DFT results

crystal  symmetry  theory  atomic volume [Å3/atom]  lab value
LuRhSn  P-62m, hexagonal  DFT (r2SCAN)  20.0  -
LuMg<sub>3</sub>  Pm-3m, cubic  DFT (r2SCAN)  24.2  -
Rb<sub>2</sub>SnO<sub>2</sub>  P2<sub>1</sub>2<sub>1</sub>2<sub>1</sub>, orthorhombic  DFT (r2SCAN)  24.7  volume 24.10 Å³/atom (diffraction)
Rb<sub>2</sub>Mo<sub>4</sub>O<sub>13</sub>  C2/m, monoclinic  DFT (r2SCAN)  15.1  -
LiMgRhCl<sub>6</sub>  R3, rhombohedral  DFT (r2SCAN)  22.2  -
Cr<sub>5</sub>B<sub>3</sub>  I4/mcm, tetragonal  DFT-PBE  9.2  volume 9.18 Å³/atom (diffraction)
AuIn<sub>2</sub>  P6<sub>3</sub>/mmc, hexagonal  DFT-PBE  26.7  AuIn2 (Fm-3m): volume 22.91 Å³/atom (diffraction)
KCaBi  P4/nmm, tetragonal  optB86b-vdW  39.6  -
PuNb2O6  Pmc21, #26  DFT (r2SCAN)  13.6  -
K<sub>5</sub>TlS<sub>3</sub>  Imm2, orthorhombic  r2SCAN+rVV10  32.9  -
sodium cobalt oxide  Fd-3m, cubic  DFT (r2SCAN)  9.1  -
Sc<sub>2</sub>BeC<sub>2</sub>  I4/mmm, tetragonal  r2SCAN+rVV10  12.6  -
In<sub>2</sub>SiCl<sub>6</sub>  Fm-3m, cubic  r2SCAN+rVV10  24.3  -
KBaUTe3  C2/m, #12  DFT-PBE  39.3  -
Cu<sub>3</sub>Ti<sub>3</sub>I<sub>14</sub>  P1, triclinic  r2SCAN+rVV10  35.0  -
VMn<sub>6</sub>Ir<sub>6</sub>  Cmmm, orthorhombic  DFT (r2SCAN)  14.0  -